Calculated properties

Bi2SeS2 (Pnma, no. 62) by r2SCAN+D4 -> formation energy -0.44 eV per atom
(112)-oriented VW4Ge2Si surface (I4/mcm, no. 140) by PBEsol -> surface energy 2.38 J/m²
RbHf6N8 (P2/m, no. 10) by r2SCAN -> shear modulus 56 GPa, Young's modulus 143 GPa
Ag2MgO2 (P-3m1, no. 164) by r2SCAN -> density 6.63 g/cm³, energy above competing phases 299 meV/atom, cohesive energy 3.60 eV/atom, states at Fermi level 0.82 per eV per atom
ScZrC (R-3m, no. 166) by r2SCAN -> calculated band gap 0.00 eV
Ti13Se8S18 (P-3m1, no. 164) by r2SCAN+rVV10 -> shear modulus 27 GPa, Young's modulus 66 GPa
Sr3LuGaO6 (R-3c), (01-11) surface by r2SCAN -> surface energy 1.24 J/m²
ZrNb2Bi (P4/nmm, no. 129) by r2SCAN -> formation energy -0.08 eV per atom
NaAuIn3Pb (Pmma, no. 51) by r2SCAN -> volume 26.0 Å³ per atom
spinel HgAl2S4 by r2SCAN+rVV10 -> volume 19.4 Å³ per atom [measured: HgAl2S4 (I-4): volume = 22.07 Å³/atom (diffraction)]
BaSc4Ru2Sn (Cmcm, no. 63), compare: mixture by LDA against the same mixture relaxed again -> energy in LDA above the mixture of its competing phases 11 meV per atom
HfNb5C6 (C2/m, no. 12) by r2SCAN -> density 8.66 g/cm³, energy above competing phases 4 meV/atom, cohesive energy 7.74 eV/atom, states at Fermi level 0.33 per eV per atom